Simulation summary

When Nb₂Ba₃O₇ (No. 139) is calculated with HSE06, the density is 6.57 g/cm³ and the energy above competing phases is 33 meV/atom.
We ran r²SCAN on CuYAs₂(112) surface (No. 129) and found that its work function is 4.26 eV.
When Hf₂MgN₃ (No. 71) is calculated with G0W0 from r2SCAN, the lifetime of electrons at 2 eV by G0W0 is 4.9 fs, the inelastic mean free path of electrons at 2 eV by G0W0 is 3.6 nm, the inelastic mean free path of electrons at 5 eV by G0W0 is 1.0 nm, the lifetime of holes at 2 eV by G0W0 is 5.0 fs and the inelastic mean free path of holes at 2 eV by G0W0 is 2.3 nm.
When PtBiTe(201) surface (No. 198) is calculated with r2SCAN+rVV10, the work function is 4.68 eV.
When Bi₂FeZr₆ (No. 189) is calculated with r²SCAN, the largest atomic moment is 2.08 μB, the magnetisation is 0.00 T, the size of the spin polarisation at Fermi level is 0.00 % and the lead of parallel spins over the best other order is -6 meV per magnetic atom.
When Ag₈Se (No. 65) is calculated with HSE06, the computed band gap is 0.00 eV.
We ran r²SCAN on the (001) surface of MoGeSi (P4/nmm) and found that its surface energy is 1.52 J/m².
When AlMn₃Mg₂ (No. 194) is calculated with r²SCAN, the net magnetic moment is 0.00 μB per atom.
We ran r²SCAN on w-AlN and found that its lattice thermal conductivity in its best direction at 300 K by the Boltzmann equation in r2SCAN is 349.62 W/(m K).
We ran Ziman's formula (on r2SCAN's electron-phonon coupling, with PBEsol's spin-orbit correction) on W2Si (I4/mcm) and found that its rise of the phonon-limited resistivity with temperature at 300 K is 0.366 % per K.
We ran HSE06 on Ti₂Al₅NaO₁₂ (No. 32) and found that its volume is 10.2 Å³ per atom. As measured, Ti2Al5NaO12 (Pbam) has a volume of 10.28 Å³/atom (diffraction).
We ran r2SCAN with the gap of HSE06, with independent particles on high-temperature clinoenstatite (MgSiO3) (C2/c) and found that its film's extinction coefficient k at 193 nm is 0.00 and its film's refractive index n at 193 nm is 1.76.
We ran r2SCAN+U on Cu₅Bi₂B₄O₁₄ (No. 2) and found that its formation energy is -1.69 eV per atom.
We ran r2SCAN+U on GaFeMnO₄ (No. 74) and found that its density is 5.30 g/cm³ and its energy above competing phases is 8 meV/atom.
We ran r2SCAN+rVV10 on InTe₅(001) surface (No. 8) and found that its surface energy is 0.33 J/m².
We ran r²SCAN on Co₂ZrSi₂ (No. 139) and found that its rise of the highest Raman-active line for 1% of linear compression is 28.2 cm⁻¹.
When BiTi₃Te (No. 129) is calculated with r²SCAN, the volume is 23.3 Å³ per atom.
When Ge₃TeSe₂ (No. 164) is calculated with r2SCAN+rVV10, the density is 5.44 g/cm³, the energy above competing phases is 20 meV/atom, the cohesive energy is 3.50 eV/atom and the states at Fermi level is 0.08 per eV per atom.
When Fe3NiP2 (Pmm2) is calculated with r²SCAN, the bulk modulus is 185 GPa.
We ran r2SCAN+rVV10 with independent particles and HSE06's gap, at 589 nm on Mg₃Cs₂Te₄ (No. 72) and found that its birefringence at 589 nm, if that lies below the direct gap is 0.004 and its refractive index at 589 nm, if that lies below the direct gap is 2.30.
We ran r²SCAN on the (001) surface of AgIn5Se8 (P-42m) and found that its surface energy is 0.19 J/m².
When WO₂F (No. 15) is calculated with r2SCAN+U, the formation energy is -2.28 eV per atom.
We ran r2SCAN+rVV10, without spin-orbit coupling, over all directions on Cd₇MgTe₈ (No. 216) and found that its mean electron effective mass is 0.11 electron masses.
When Y₄P₃Se (No. 139) is calculated with isotropic Eliashberg theory in r2SCAN, the superconducting temperature by isotropic Eliashberg theory is 0.0 K.
We ran r2SCAN, for the best-conducting or the mean polarisation on BaPtO3 (Pm-3m) (remark: above a zero of ε1 at 2.36 eV that is too damped to count) and found that its energy of the lowest plasmon for the best-conducting or the mean polarisation is 2.86 eV.
When zinc-blende ZnTe(331) surface is calculated with r2SCAN+rVV10 (remark: may be polar), the surface energy is 0.60 J/m². Measurements on ZnTe (F-43m) find a surface energy of 0.56 J/m² ((110) face, fracture energy, fracture experiments).
We ran r²SCAN on SnCa₇N₆ (No. 72) and found that its volume is 16.9 Å³ per atom.
We ran r²SCAN on Pd₆HfSc (No. 123) and found that its density is 11.38 g/cm³, its energy above competing phases is -3 meV/atom, its cohesive energy is 5.27 eV/atom and its states at Fermi level is 0.24 per eV per atom.
When B1 CaO is calculated with r2SCAN+rVV10, the bulk modulus is 120 GPa. In the lab, it shows a bulk modulus of 111 GPa (300 K).
We ran HSE06 with spin-orbit coupling on hexagonal Rb₂GeF₆ (No. 186) and found that its computed band gap is 8.82 eV.
When Ag3SiS4 (Pmn21) is calculated with r²SCAN, the volume is 21.5 Å³ per atom.
When Ga₇Li₂ (No. 8) is calculated with r²SCAN, the density is 4.90 g/cm³, the energy above competing phases is -28 meV/atom and the cohesive energy is 2.79 eV/atom.